With an independent-particle absorption spectrum (r2SCAN+rVV10, shifted to G0W0's gap), we obtain for tetragonal NaSnTeI (space group P4/nmm, No. 129) an absorption coefficient at 1064 nm of 10.96 per μm, a Δn(1064 nm) of 2.396, an optical constant n at 1064 nm of 5.15 and a calculated energy of the absorption threshold above the fundamental gap of 0.00 eV.
Calculations on β-Li2TiO3 with HSE yield a formation energy per atom of -2.75 eV atom⁻¹. In experiments on Li2TiO3 (C2/c), the formation enthalpy is -1670 kJ/mol, or -2.884 eV/atom (298 K, Kubaschewski's thermochemical tables).
With r²SCAN, we obtain for Lu4RuOs (space group P4/mmm) a crystallographic density Dx of 11.95 g/cm^3, a cohesive energy (E_coh) of 5.68 eV atom⁻¹ and a N(EF) of 0.378 per eV per atom.
Calculations on LuRh2Sn (space group I4/mmm) with GGA-PBEsol yield a net magnetization of 0.00 μ_B/atom.
Calculations on monoclinic Cs2GeO3 (space group C2/m, No. 12) with r2SCAN, of the electrons alone, at long wavelengths yield an optical anisotropy Δn of 0.068 and a refractive index n of 1.698.
Calculations on orthorhombic SrScO(BO3) (space group Pnma, No. 62) with r²SCAN yield a crystallographic density Dx of 3.93 g/cm^3, an energy relative to the most stable decomposition products of 31 meV/atom and a cohesive energy (E_coh) of 6.65 eV atom⁻¹.
Calculations on triclinic HgGaF4 (space group P-1, No. 2) with HSE06, on the structure from r2SCAN yield a high-frequency dielectric constant (HSE06) of 2.61.
Calculations on monoclinic NO3Cl (space group P2_1, No. 4) (element: Cl) with r2SCAN+rVV10 yield a main component Vzz of the chlorine EFG tensor of 59.19 10²¹ V/m², an EFG asymmetry parameter η at Cl of 0.06, a ³⁵Cl nuclear quadrupole coupling constant of 116.94 MHz and a ³⁵Cl nuclear quadrupole resonance frequency of 58.50 MHz.